DFT results

compound; space group; system; theory; remark; result; experimental value
trigonal FeCo4Ni; P3m1, #156; (0001) plane strained biaxially by -0.5%; EAM (force field); -; "elastic strain energy 0.471 meV/atom; average in-plane stress (tensile positive) -1.741 GPa"; -
SnZrO3; R3m; -1% biaxial strain in the (0001) plane; DFT (r2SCAN); -; mean atomic volume 14.5 Å³/atom; -
orthorhombic Ge7Si; Pmn21, #31; -; r2SCANh; -; theoretical direct band gap 0.715 eV; -
cubic Pb2ZrSnO6; Fm-3m, #225; -; DFT (PBE); -; effective mass of electrons 0.27 m₀; -
Nb2Mo2Se7Te; Pm; -; PBE+D3(BJ); -; electronic density of states near the Fermi level (within about 0.4 eV) 0.398 states/eV per atom; -
rhombohedral CdMgC2S6; R-3, #148; -; PET-MAD-S 1.6 (machine-learned potential); -; mean atomic volume 19.4 Å³/atom; -
monoclinic BaGa2As2; P21/c, #14; -; DFT (PBE); -; theoretical energy gap 1.23 eV; -
trigonal WMoS2Se2; P-3m1, #164; -1% axial strain in the [1-100] direction; r2SCAN+D3(BJ); -; average Poisson strain 0.187 %; -
Sb2Se2Te; R-3m; +1% biaxial strain in the (0001) plane; PET-OMat-S+D3(BJ) (machine-learned potential); -; mean atomic volume 28.3 Å³/atom; unstrained Sb2Se2Te (R3m): volume 28.79 Å³/atom (diffraction)
trigonal Al8N5P3; P3m1, #156; in the unit cell of Ga8N5P3; DFT (PBE); -; "nearest-neighbor distance averaged over all atoms 2.050 Å; average first-shell bond length around the Al site 2.115 Å"; -
trigonal Hg6SSe4Te; P3m1, #156; in the unit cell of Cd6SSe4Te; DFT (PBE); doubtful; "c44 10.50 GPa; Poisson's ratio (Hill) 0.394; longitudinal sound velocity v_l (polycrystalline) 2.839 km/s; transverse sound velocity v_t of the polycrystalline aggregate 1.188 km/s; Debye temperature from elastic constants 128.5 K"; -
tetragonal Ba2HfZrO6; P4/mmm, #123; -; DFT (r2SCAN); doubtful; directionally averaged hole effective mass (harmonic mean) 1.279 m₀; -
tetragonal La2RuVO6; P4/mmm, #123; at 5 GPa; DFT (PBE); doubtful; "electronic density of states near the Fermi level (within about 0.2 eV) 0.493 states/eV per atom; largest local spin magnetic moment μ_spin 1.274 μ_B"; -
hexagonal InSc3N4; P-6m2, #187; -; HSE06+D3(BJ)-ATM; -; theoretical direct band gap 2.187 eV; -
triclinic Hf3FeNi6; P-1, #2; -; DFT (PBE); -; formation energy from the elements -0.43 eV per atom; -
tetragonal RuCu; P4/mmm, #123; -; SevenNet-0 (machine-learned potential); -; lowest ω_opt(Γ) (< 0 if imaginary) 125.7 1/cm; -
HfTa2Nb2C5; Imm2; +1% biaxial strain in the (001) plane; DFT (PBE); -; "distance from hafnium to the furthest atom in its first coordination sphere 2.293 Å; strain perpendicular to the (001) plane -0.555 %"; -
cubic germanium telluride; -; -; HSEsol; -; theoretical direct band gap 0.367 eV; -
cubic Na3MgYSe4; P-43m, #215; -; DFT (r2SCAN); -; theoretical energy gap 2.75 eV; -
orthorhombic HfZr3O8; Pmmm, #47; -; DFT (r2SCAN); doubtful; directionally averaged hole effective mass (harmonic mean) 0.709 m₀; -
trigonal Na2Fe2C2O7; P-31c, #163; -; PBE+U; -; mean atomic volume 13.5 Å³/atom; -
cubic InAlSb2; F-43m, #216; -; DFT (PBEsol); -; mean atomic volume 31.7 Å³/atom; -
Tl3AsSe2S; Cm; +1.6% uniaxial strain along [001], other dimensions held; DFT (PBE); -; lowest ω_opt(Γ) (< 0 if imaginary) 23.54 1/cm; -
tetragonal tin disulfide; I-42d, #122; +1.2% shear deformation between [001] and [110]; DFT (LDA); -; "directionally averaged hole effective mass (harmonic mean) 0.418 m₀; elastic strain energy 0.233 meV/atom; τ 0.247 GPa"; -
silver; -; -; DFT (PBE); -; B_0 91 GPa; bulk modulus 103.6 GPa (single crystal, from (C11+2C12)/3, ultrasonic)
monoclinic Cd2MnNb2O8; C2/c, #15; -; PBE+U; -; "cell length a 19.80 Å; b 6.340 Å; cell parameter along the c axis 5.442 Å; conventional unit cell angle β 91.40 deg"; -
monoclinic V5P4Br4; Cm, #8; -; MACE-MPA-0 (machine-learned potential); -; B_0 27 GPa; -
CdAl; Pm-3m; -; DFT (LDA); -; formation energy from the elements 0.25 eV per atom; -
rhombohedral AgNiAsCl; R3m, #160; -; SevenNet-0 (machine-learned potential); doubtful: it relaxed to a cell whose proportions differ from the given one's by over 8%; lowest ω_opt(Γ) (< 0 if imaginary) 16.49 1/cm; -
δ-vanadium nitride; -; -; DFT (r2SCAN); -; mean atomic volume 8.7 Å³/atom; volume 8.79 Å³/atom (diffraction)
rhombohedral Sn3SiO8; R-3, #148; (0001) biaxial strain, ε_∥ = +1%, ε_⊥ = 0; DFT (PBEsol); -; effective mass of electrons 0.16 m₀; -
hexagonal TiHI; P63/mmc, #194; -; DFT (r2SCAN); doubtful: it includes the strain energy of another functional's geometry; formation energy from the elements -0.22 eV per atom; -